When VMoNi8 (P4/m) (-0.8% uniaxial strain along [100]) is calculated with DFT (r2SCAN), the N(E) within ~0.2 eV of EF is 1.119 states/eV per atom, the strain energy is 0.441 meV atom⁻¹ and the uniaxial stress (tension positive) is -1.394 GPa. When the ruthenium palladium iridium silicide RuPd4IrSi3 (Amm2, no. 38) is calculated with HISS, the N(E) within ~0.2 eV of EF is 0.338 states/eV per atom. When Co3Cu3C2 (R32) is calculated with DFT-PBEsol, the N(E) within ~0.2 eV of EF is 0.753 states/eV per atom, the near-EF spin polarization is -35.78 % and the maximum atom-resolved spin moment is 0.351 μB. When Ga3Se4 (R-3m) is calculated with DFT (r2SCAN), the N(E) within ~0.2 eV of EF is 0.162 states/eV per atom. When intermetallic ScTa2Ga4 (I4/mmm, no. 139) (lattice parameters set to ScV2Ga4 values) is calculated with v2-sregTM, the N(E) within ~0.2 eV of EF is 0.382 states/eV per atom. We ran WC on AsLaOPt (P4/nmm, no. 129) and found that its N(E) within ~0.2 eV of EF is 0.392 states/eV per atom. We ran hybrid DFT (HSE06) on intermetallic Cr2NiSn3 (Cmmm, no. 65) and found that its N(E) within ~0.2 eV of EF is 0.372 states/eV per atom and its maximum atom-resolved spin moment is 3.719 μB. We ran WC on NbAu2 (P6/mmm) (+1% biaxial strain in the (0001) plane) and found that its N(E) within ~0.2 eV of EF is 0.333 states/eV per atom. When unstrained Mn3Ga (D0_22, I4/mmm) is measured, the magnetic anisotropy constant is 1 MJ/m³ (298 K). When unstrained Mn3Ga (I4/mmm) is measured, the ordered moment is 2 μB (powder, for Mn, neutron diffraction). When cubic Mn3Ga (Fm-3m) (+2% biaxial strain in the (111) plane) is calculated with DFT-PBEsol, the N(E) within ~0.2 eV of EF is 1.079 states/eV per atom, the Fermi-surface average of vF is 1.509 10⁵ m/s, the maximum atom-resolved spin moment is 2.765 μB, the magnetocrystalline anisotropy energy (MAE, easy axis positive) is -0.010 meV atom⁻¹, the MAE per unit volume (positive for easy-axis anisotropy) is -0.131 MJ/m³ and the local orbital moment on the most magnetic species is 0.024 μB. We ran DFT-PBEsol on the manganese zinc gallium carbide Mn4ZnGaC2 (P-6m2, no. 187) and found that its N(E) within ~0.2 eV of EF is 0.571 states/eV per atom, its near-EF spin polarization is -23.76 % and its maximum atom-resolved spin moment is 2.017 μB. We ran DFT (r2SCAN) on the titanium selenide Ti3Se4 (C2/m, no. 12) (+1.2% shear, axes [010] and [001]) and found that its N(E) within ~0.2 eV of EF is 0.594 states/eV per atom and its near-EF spin polarization is -13.68 %. When KNiCl3 (potassium trichloronickelate(II)) (Pm-3m, no. 221) is calculated with SCAN+rVV10 (remark: not the ground state; doubtful), the N(E) within ~0.2 eV of EF is 0.319 states/eV per atom. We ran DFT-PBEsol on intermetallic Ca2Au5Al2 (P4/mmm, no. 123) (remark: doubtful) and found that its N(E) within ~0.2 eV of EF is 0.397 states/eV per atom. When Pd3SSe4Te (P3m1, no. 156) is calculated with MVS, the N(E) within ~0.2 eV of EF is 0.418 states/eV per atom. When intermetallic AuAg2Sn4 (C2/m, no. 12) (under biaxial strain of +3% in the (001) plane) is calculated with GAM, the N(E) within ~0.2 eV of EF is 0.426 states/eV per atom. We ran DFT (r2SCAN) on intermetallic CoNi2 (C2/m, no. 12) (uniaxially strained by -3% along [010]) and found that its N(E) within ~0.2 eV of EF is 0.846 states/eV per atom, its near-EF spin polarization is -68.75 % and its maximum atom-resolved spin moment is 1.897 μB. When ordered HgSi0.25Ge0.75 (R3m, no. 160) is calculated with DFT (r2SCAN), the N(E) within ~0.2 eV of EF is 0.423 states/eV per atom. When Ba2PtCoSb2 (P-6m2) is calculated with DFT-PBEsol, the N(E) within ~0.2 eV of EF is 1.119 states/eV per atom, the near-EF spin polarization is -53.89 %, the Voigt–Reuss–Hill shear modulus is 24.47 GPa, the isotropic Young's modulus in the Voigt–Reuss–Hill (VRH) scheme is 64.45 GPa, the elastic tensor component C11 is 110.4 GPa and the elastic tensor component C12 is 69.34 GPa. When S3Sn2Te3Zr (P3m1, no. 156) (uniaxially strained by -0.8% along [11-20]) is calculated with r2SCAN+rVV10, the N(E) within ~0.2 eV of EF is 0.207 states/eV per atom, the strain energy is 0.506 meV atom⁻¹ and the uniaxial stress (tension positive) is -0.639 GPa. We ran DFT (r2SCAN) on ordered Zr2Co2Al0.5In0.5 (C2/m, no. 12) and found that its N(E) within ~0.2 eV of EF is 0.822 states/eV per atom. When the hafnium palladium phosphide HfPdP (P-62m, no. 189) is calculated with DFT-PBEsol, the N(E) within ~0.2 eV of EF is 0.552 states/eV per atom. We ran DFT-PBEsol on intermetallic Cu3Ag (Pmmn, no. 59) (lattice parameters set to Cu3In values) and found that its N(E) within ~0.2 eV of EF is 0.340 states/eV per atom. We ran DFT-PBEsol on ordered Sc2S0.5Se2.5 (C2/m, no. 12) (uniaxially strained by +1.6% along [100]) and found that its N(E) within ~0.2 eV of EF is 0.160 states/eV per atom, its strain energy is 1.664 meV atom⁻¹ and its uniaxial stress (tension positive) is 1.564 GPa. We ran GW (G0W0@PBE) on ScIr2In (Fm-3m) and found that its N(E) within ~0.2 eV of EF is 0.148 states/eV per atom.